At the PET-MAD-S 1.6 (machine-learned potential) level, Pb2Na3 (Cmmm, orthorhombic) shows a lowest optical phonon frequency at Γ (imaginary shown as negative) of 22.71 cm-1.

According to DFT-PBE, the (100) In5P2As2Sb surface (Imm2, orthorhombic) (6.6 Å slab) has an IP of 4.97 eV.

According to WC, an ultrathin sheet of Al6Te3SeS2 has a calculated E_gap of 1.16 eV.

According to GFN1-xTB (tight binding), Si7Ge (R3) has an atomic volume of 20.3 A^3/atom.

According to DFT-PBE, Ni2LaP2 (I4/mmm, tetragonal) has an a of 4.010 Å and a unit-cell edge length c of 9.652 Å. Measurements on Ni2LaP2 (I4/mmm) find a = 4.01, c = 9.604 Å (295 K, X-ray diffraction).

At the PBE+D3(BJ) level, an ultrathin sheet of Sb2Te3 (Pnma, orthorhombic) (2 layers thick) shows an IP of 4.59 eV.

According to DFT-PBEsol, the (010) alpha-Ga surface (15.3 Å slab) has a vacuum work function of 4.64 eV. Measurements on Ga (Cmce) find a work function of 4.2 eV (metallic).

At the DFT-r2SCAN level, a neutral Si interstitial in GeSi4 (R3m) (30-atom cell) shows a calculated energy separation between the highest filled and lowest empty states of 0.000 eV.

At the DFT-r2SCAN level, CrGe2SeS2 (Immm, orthorhombic) shows a N(E) within ~0.4 eV of E_F of 0.249 states/eV per atom, a spin polarization near the Fermi level of 98.18 % and a highest spin magnetic moment among all atomic sites of 3.799 μ_B.

According to MACE-MPA-0 (machine-learned potential), HfMoN2 (P-6) has a B_0 of 249 GPa.

At the DFT-PBEsol level, SnGeO4 (P21/c) shows a formation enthalpy of -1.73 eV/atom.

At the PBE+D3(BJ) level, a sheet of MgZnAsCl (P3m1) (1 layer) (remark: doubtful) shows an EA of 2.71 eV.